{"compound": "Ti2Mo2C3", "space_group": "C2/m, #12", "system": "isolated Be solute atom", "method": "DFT (r2SCAN)", "ΔH_sol(Be on C site) [eV]": 1.87, "heat of solution of beryllium on the carbon sublattice at the solubility limit [eV]": 2.37, "volume change per Be atom substituting for C [Å^3]": 3.8}
{"compound": "α-CuInSe2(110) surface", "method": "RPBE", "remark": "on (110), O next to In, H to Se", "dissociative adsorption barrier of gas-phase H2O (RPBE) [eV]": 0.59, "dissociation barrier of adsorbed H2O (RPBE) [eV]": 1.04, "H2O dissociation TS energy (RPBE) [eV]": 0.59, "RPBE dissociative adsorption energy of H2O (adjacent fragments) [eV]": 0.33}
{"compound": "Ti2AgBe2(201) surface", "space_group": "P4/mbm, #127", "method": "DFT (r2SCAN)", "γ_surf [J m⁻²]": 2.3}
{"compound": "Th2Ga", "space_group": "I4/mcm", "method": "r²SCAN+rVV10", "average volume per atom [Å³/atom]": 27, "experiment": "volume = 27.75 Å³/atom (diffraction)"}
{"compound": "orthorhombic NdMnO3", "method": "hybrid DFT (HSE06)", "remark": "4f levels left out", "calculated bandgap [eV]": 0.0}
{"compound": "ordered Ta0.5Nb0.5Tc(211) surface", "space_group": "Fm-3m, #225", "method": "DFT (r2SCAN)", "γ_surf [J m⁻²]": 3.2}
{"compound": "Ta3Mo(011) surface", "space_group": "Immm, #71", "method": "DFT (r2SCAN)", "γ_surf [J m⁻²]": 3.0}
{"compound": "Hf2Zr2O", "space_group": "P4/mmm", "system": "interstitial Cl", "method": "DFT (r2SCAN)", "E_bind (single Cl interstitial) [eV]": 0.55, "relaxation volume of one Cl interstitial [Å^3]": 13.5, "change in total cell magnetisation on addition of one chlorine atom [μB]": 0.00}
{"compound": "Ba2Sc2O5", "space_group": "Ima2, #46", "method": "DFT (r2SCAN)", "self-trapping energy E_ST for electrons [eV]": 0.45, "energy of the self-trapped electron level below the conduction band edge [eV]": 1.45, "energy level below the CBM of an electron self-trapped on Ba [eV]": 0.00}
{"compound": "Fe11Si5", "space_group": "I4/mmm, #139", "method": "DFT (r2SCAN)", "theoretical density [g/cm3]": 7.38, "energy above the convex hull of competing phases [meV/atom]": 62, "cohesion energy [eV per atom]": 4.84, "electronic density of states at the Fermi level N(E_F) [per eV per atom]": 0.50}
{"compound": "SrGa2Br6", "space_group": "P42/m, #84", "method": "a learned potential, harmonic, on a structure that the potential relaxed and DFT didn't", "wavenumber of the lowest-lying q = 0 optical phonon computed with an ML potential (negative for an unstable mode) [cm⁻¹]": 21, "MLIP highest zone-center phonon frequency without the non-analytical correction [cm⁻¹]": 325, "lowest cell-doubling zone-boundary phonon frequency (MLIP, imaginary modes shown as negative) [cm⁻¹]": 6, "most negative phonon frequency (MLIP, 0 if no imaginary modes) [cm⁻¹]": 0, "phonon ω_max (MLIP) [cm⁻¹]": 326, "⟨ω_ph⟩ (ML potential) [cm⁻¹]": 120}
{"compound": "InCl3", "space_group": "P63/mmc, #194", "method": "r²SCAN+rVV10", "theoretical density [g/cm3]": 3.10, "energy above the convex hull of competing phases [meV/atom]": 162, "cohesion energy [eV per atom]": 2.94, "experiment": "InCl3 (C2/m): density = 3.46 g/cm³ (298 K), cohesive energy = 2.92 eV per atom (heats of formation)"}
{"compound": "CsZn2(BO3)Cl2", "space_group": "R32", "method": "hybrid DFT (HSE06)", "E_form [eV per atom]": -2.0}
{"compound": "CdAsP", "space_group": "I212121, #24", "method": "HSE06+D3", "average volume per atom [Å³/atom]": 22}
{"compound": "Ag2HgSnTeSe3(111) surface", "space_group": "Cm, #8", "method": "r²SCAN+rVV10", "γ_surf [J m⁻²]": 0.4}
{"compound": "trirutile ZnSb2O6(110) surface", "method": "DFT (r2SCAN)", "valence band maximum below the vacuum level [eV]": 7.6}
{"compound": "bromellite (BeO)", "method": "DFT (r2SCAN)", "average volume per atom [Å³/atom]": 7, "experiment": "volume = 6.90 Å³/atom (diffraction)"}
{"compound": "BaMg2Cl6", "space_group": "P-31m, #162", "method": "hybrid DFT (HSE06)", "calculated bandgap [eV]": 7.0}
{"compound": "TiSn2O4(110) surface", "space_group": "P42/mbc, #135", "method": "HSE06, as a correction to r²SCAN+rVV10", "HSE06 depth of the valence band maximum below the vacuum level [eV]": 4.87, "HSE06 electron affinity of the most stable surface [eV]": 2.95}
{"compound": "SrCdO2", "space_group": "Pnma, #62", "method": "a fit to the RPA's screening (on r²SCAN's bands)", "inverse range of the dielectric screening [Å⁻¹]": 1.38}
{"compound": "TbPt2Be2", "space_group": "P4/nmm", "system": "neutral Tb vacancy, Tb-rich", "method": "DFT (r2SCAN)", "ΔE_f [eV]": 4.1}
{"compound": "Ca3Cd", "space_group": "Pm-3m", "method": "DFT (r2SCAN)", "E_form [eV per atom]": -0.1}
{"compound": "BaSb2O6", "space_group": "P-31m, #162", "method": "DFT (r2SCAN)", "average volume per atom [Å³/atom]": 16, "experiment": "volume = 15.59 Å³/atom (294 K, diffraction)"}
{"compound": "face-centered cubic Th", "method": "r²SCAN, from the elastic constants", "longitudinal elastic wave velocity of the polycrystalline aggregate [km/s]": 3.05, "shear-wave speed in the polycrystal [km/s]": 1.86, "elastic Debye temperature [K]": 189, "experiment": "longitudinal speed of sound = 2850 m/s (fcc), transverse speed of sound = 1.56 km/s (polycrystal, 293 K), Debye temperature = 165 K (α, A1)"}
{"compound": "MnGe2Se4", "space_group": "R-3m, #166", "method": "DFT (r2SCAN)", "B_0 [GPa]": 33}
{"compound": "Sc2AlTe", "space_group": "Cmcm, #63", "method": "DFT (r2SCAN)", "theoretical density [g/cm3]": 4.37, "energy above the convex hull of competing phases [meV/atom]": 27, "cohesion energy [eV per atom]": 4.36, "electronic density of states at the Fermi level N(E_F) [per eV per atom]": 0.67}
{"compound": "Ta2Al4C5", "space_group": "R-3m, #166", "method": "DFT (r2SCAN)", "theoretical density [g/cm3]": 7.15, "energy above the convex hull of competing phases [meV/atom]": 43, "cohesion energy [eV per atom]": 6.55, "electronic density of states at the Fermi level N(E_F) [per eV per atom]": 0.13}
{"compound": "Th5GeSb4", "space_group": "I4/m, #87", "method": "r²SCAN+rVV10", "B_0 [GPa]": 87}
{"compound": "MnNi6Zn", "space_group": "P4/mmm", "method": "DFT (r2SCAN)", "ΔE for the lowest-energy site swap of two unlike atoms [eV]": 0.11}
{"compound": "wurtzite-derived Mg2PN3", "method": "the study of doping limits (r²SCAN+rVV10, against HSE06's band edges)", "E_C − E_F at the n-type doping limit [eV]": 1.31, "p-type doping limit relative to the valence band maximum [eV]": -0.09, "doping limit (lesser of n-type and p-type) [eV]": -0.09}
{"compound": "Ti3Ta2MoB4(012) surface", "space_group": "P2/m, #10", "method": "DFT (r2SCAN)", "remark": "on (012), O next to Ta and Ti, H to B, Ta and Ti", "final-state energy for H2O dissociation onto adjacent sites (r2SCAN) [eV]": -3.44}
{"compound": "Pd4Ge", "space_group": "P-1, #2", "method": "DFT (r2SCAN)", "theoretical density [g/cm3]": 11.06, "energy above the convex hull of competing phases [meV/atom]": 25, "cohesion energy [eV per atom]": 4.39, "electronic density of states at the Fermi level N(E_F) [per eV per atom]": 0.48}